{"compound": "TiIrBi", "space_group": "F-43m", "method": "r2SCAN+D4", "average volume per atom [Å³/atom]": 20.3}
{"compound": "Ba3Sc4O9", "space_group": "I4/mmm", "method": "DFT (r2SCAN)", "average volume per atom [Å³/atom]": 15.3}
{"compound": "RbAc2AsS2", "space_group": "P-3m1", "method": "r2SCAN+rVV10", "average volume per atom [Å³/atom]": 32.7}
{"compound": "Rh3HgPb2", "space_group": "P6/mmm", "method": "DFT (r2SCAN)", "average volume per atom [Å³/atom]": 20.6}
{"compound": "CdI2-type titanium ditelluride", "method": "DFT-PBE", "average volume per atom [Å³/atom]": 28.6, "expt.": "volume = 26.76 Å³/atom (diffraction)"}
{"compound": "SbAs7", "space_group": "Pm", "method": "r2SCAN+rVV10", "average volume per atom [Å³/atom]": 24.5}
{"compound": "Ca2PCl", "space_group": "R-3m", "method": "r2SCAN+rVV10", "average volume per atom [Å³/atom]": 25.0}
{"compound": "Mn5Co3Si2", "space_group": "I41md", "method": "r2SCAN+rVV10", "average volume per atom [Å³/atom]": 11.9}
{"compound": "Rb2NaGdCl6", "space_group": "P2_1/c", "method": "r2SCAN+rVV10", "average volume per atom [Å³/atom]": 29.3}
{"compound": "Ti2PTe2", "space_group": "R-3m", "method": "DFT-PBE", "average volume per atom [Å³/atom]": 23.4}
{"compound": "CsTl2TaO4", "space_group": "Imm2", "method": "hybrid DFT (HSE06)", "average volume per atom [Å³/atom]": 24.8}
{"compound": "LiHf3H8", "space_group": "Pm-3m", "method": "DFT (r2SCAN)", "average volume per atom [Å³/atom]": 8.4}
{"compound": "MnFe2S4", "space_group": "R3m", "method": "DFT (r2SCAN)", "average volume per atom [Å³/atom]": 18.0}
{"compound": "LuCoRuSn", "space_group": "F-43m", "system": "no spin", "method": "DFT (r2SCAN)", "average volume per atom [Å³/atom]": 16.3}
{"compound": "Li3Y5W2B20", "space_group": "Cmmm", "method": "DFT (r2SCAN)", "average volume per atom [Å³/atom]": 10.4}
{"compound": "GaAlSiO4", "space_group": "P6_3", "method": "DFT-PBE", "average volume per atom [Å³/atom]": 15.0}
{"compound": "CoInCl3", "space_group": "Pnma", "method": "r2SCAN+U", "average volume per atom [Å³/atom]": 23.4}
{"compound": "RbGeCl3 (rubidium germanium chloride)", "space_group": "R3c", "method": "rev-vdW-DF2", "average volume per atom [Å³/atom]": 29.5, "expt.": "RbGeCl3 (P21/m): volume = 30.86 Å³/atom (diffraction)"}
{"compound": "BaAl2O(BO3)2", "space_group": "C2", "method": "DFT (r2SCAN)", "average volume per atom [Å³/atom]": 15.8}
{"compound": "olivine LiScGeO4", "method": "DFT (r2SCAN)", "average volume per atom [Å³/atom]": 11.3}
{"compound": "Rb2Mn4O3F9", "space_group": "R3", "method": "r2SCAN+U", "average volume per atom [Å³/atom]": 14.6}
{"compound": "KCrCl3", "space_group": "Pnma", "method": "r2SCAN+rVV10", "average volume per atom [Å³/atom]": 23.3}
{"compound": "Cs2AlH5", "space_group": "P4/mmm", "method": "DFT (r2SCAN)", "average volume per atom [Å³/atom]": 19.9}
{"compound": "MgNiGe", "space_group": "P4/nmm", "method": "r2SCAN+rVV10", "average volume per atom [Å³/atom]": 15.4, "expt.": "MgNiGe (Pnma): volume = 15.25 Å³/atom (293 K, diffraction)"}
{"compound": "CeV2Si2N", "space_group": "P4/mmm", "method": "DFT-PBE", "average volume per atom [Å³/atom]": 14.5}
{"compound": "Li12Cu5Al3", "space_group": "Pmm2", "method": "DFT-PBE", "average volume per atom [Å³/atom]": 15.6}
{"compound": "Na4Bi2HgO8", "space_group": "P2", "method": "DFT (r2SCAN)", "average volume per atom [Å³/atom]": 14.2}
{"compound": "CuB6S3", "space_group": "R-3", "method": "DFT (r2SCAN)", "average volume per atom [Å³/atom]": 12.0}
{"compound": "Fe11O16", "space_group": "Pm", "method": "r2SCAN+U", "average volume per atom [Å³/atom]": 11.1}
{"compound": "CaHSBr", "space_group": "P63mc", "method": "r2SCAN+rVV10", "average volume per atom [Å³/atom]": 24.4}
{"compound": "RuCl2F2", "space_group": "Pbam", "method": "r2SCAN+rVV10", "average volume per atom [Å³/atom]": 17.4}
{"compound": "Pt5Al3", "space_group": "Pbam", "method": "DFT (r2SCAN)", "average volume per atom [Å³/atom]": 14.5}